DFT results

formula	space group	case	theory	remark	result	expt.
In2Ga2S3Se	R3m	+2% biaxial strain in the (0001) plane, other dimensions held	HSE06+D3(BJ)	without LO-TO splitting	highest zone-center phonon 322 cm-1	-
cubic lithium magnesium nitride	F-43m, cubic	-	DFT (PBEsol)	without LO-TO splitting	highest zone-center phonon 494 cm-1	-
rhombohedral In2SSe2	R-3m, rhombohedral	-	HSE06+D3	-	theoretical smallest direct gap 1.402 eV	-
tetragonal GaLaO2S	P4mm, tetragonal	-	r²SCAN+D3(BJ)	-	volume 16.7 Å³/atom	-
Sn2S3	R-3m	-	r2SCAN meta-GGA	-	density of states within about 0.2 eV of the Fermi level 0.238 states/eV per atom	-
tetragonal AuCd2GaTe4 (gold cadmium gallium telluride)	I-42m, tetragonal	-	DFT (PBEsol)	-	bulk modulus 47 GPa	-
tetragonal Mg-Sc-Sn compound Mg2ScSn	P4/mmm, tetragonal	biaxially strained by +2.4% in the (001) plane	WC	-	volume 22.3 Å³/atom	-
monoclinic InGa3N4 (indium gallium nitride)	Cm, monoclinic	-	DFT (PBEsol)	-	shear modulus (Hill average) 87.50 GPa; Young's modulus (Hill average) 224.0 GPa; highest zone-centre vibration of the computed cell 662.2 cm⁻¹; energy of mixing from InN and GaN in the P63mc structure 50.72 meV/atom; Poisson's ratio (Hill average) 0.280; Vickers hardness (empirical estimate) 13.21 GPa	-
cubic ZnIr2Se4 (zinc iridium selenide)	Fd-3m, cubic	-	SCAN0	-	theoretical band gap 2.47 eV	-
monoclinic Sn2Pb2SeS2Te	Cm, monoclinic	-	r2SCAN meta-GGA	-	volume 28.7 Å³/atom	-
cubic niobium(II) oxide	Pm-3m, cubic	-0.5% [111] uniaxial strain	PET-MAD-S 1.6 (machine-learned potential)	-	energy relative to the unstrained cell 0.192 meV/atom; uniaxial stress, positive in tension -1.048 GPa	-
cubic Li-Pd-In compound Li2PdIn	F-43m, cubic	-	DFT-LDA	-	volume 15.1 Å³/atom	-
orthorhombic In3ScAl2Sb6 (indium scandium aluminum antimonide)	Pmm2, orthorhombic	-	SevenNet-0 (machine-learned potential)	-	lowest optical phonon at the zone centre (negative if imaginary) 27.41 cm⁻¹	-
monoclinic N2SeS2O2	C2/c, monoclinic	under 2 GPa	rVV10	-	theoretical band gap 1.04 eV	-
monoclinic Sc2InAlN4 (scandium indium aluminum nitride)	Cm, monoclinic	-	DFT (PBEsol)	-	hole mass (harmonic mean over directions) 0.529 m_e; shear modulus (Hill average) 133.7 GPa; Young's modulus (Hill average) 330.6 GPa; Poisson's ratio (Hill average) 0.236; longitudinal speed of sound in a polycrystal 8.371 km/s	-
V5Co	Cmmm	-	DFT (PBEsol)	-	volume 12.3 Å³/atom	-
orthorhombic CoAlF5 (cobalt aluminum fluoride)	Immm, orthorhombic	-	DFT (PBEsol)	-	lowest optical phonon at the zone centre (negative if imaginary) 38.70 cm⁻¹	-
tetragonal MgCdTe2 (magnesium cadmium telluride)	P-4m2, tetragonal	biaxially strained by +1.5% in the (001) plane	DFT-LDA	-	volume 32.7 Å³/atom	-
orthorhombic Pb3HgS2Se2	Pmm2, orthorhombic	-	rSCAN	-	volume 27.3 Å³/atom	-
Al6As5Sb	P-4m2	-	DFT-LDA	-	theoretical smallest direct gap 0.993 eV	-
MgGeN2	R-3m	+0.5% uniaxial strain along [11-20]	HSE06@PBE	-	theoretical smallest direct gap 4.086 eV	MgGeN2 (Pna21): band gap 4.28 eV (film, optical transmittance)
trigonal Al4Ga4TeSe7	P3m1, trigonal	-2% [11-20] uniaxial strain	HSE06+D3(BJ)	-	volume 24.0 Å³/atom	-
orthorhombic Ti-Nb-Ir compound Ti3NbIr2	Cmmm, orthorhombic	-	HISS	-	theoretical band gap 0.00 eV	-
anatase titanium(IV) oxide	I4_1/amd, tetragonal	biaxially strained by -1.6% in the (001) plane	GFN1-xTB (tight binding)	-	volume 10.1 Å³/atom	unstrained TiO2 (I41/amd): volume 11.35 Å³/atom (298 K, diffraction)
cubic Nb-Fe-Ga compound NbFe2Ga	Fm-3m, cubic	in the VFe2Ga lattice	DFT (PBEsol)	-	magnetic moment 0.00 μB/atom	-
tetragonal Rh2SrB2N	I4/mmm, tetragonal	-	r2SCAN meta-GGA	-	volume 12.5 Å³/atom	-
orthorhombic NiB2 (nickel boride)	Pmmn, orthorhombic	-	HSE06 hybrid DFT	-	lowest optical phonon at the zone centre (negative if imaginary) 125.4 cm⁻¹	-
rhombohedral Sb3Se2	R-3m, rhombohedral	-	HSE06 hybrid DFT	-	lowest optical phonon at the zone centre (negative if imaginary) 33.13 cm⁻¹	-
monoclinic CdTlFBr2	P2_1/m, monoclinic	-	rVV10	-	theoretical smallest direct gap 2.835 eV	-
MgGeS2	R-3m	-	DFT-LDA	doubtful: it includes the strain energy of another functional's geometry	formation energy -0.92 eV/atom	-
tetragonal Mn-Fe-Co compound MnFe2Co3	P4/mmm, tetragonal	biaxially strained by -2.4% in the (110) plane	TM	-	density of states within about 0.2 eV of the Fermi level 0.334 states/eV per atom; spin polarisation near the Fermi level 29.56 %; largest spin moment on one atom 3.134 μB	-
SrPb2Bi	P4/mmm	-1.6% biaxial strain in the (110) plane	HSE06 hybrid DFT	-	lowest optical phonon at the zone centre (negative if imaginary) 13.25 cm⁻¹	-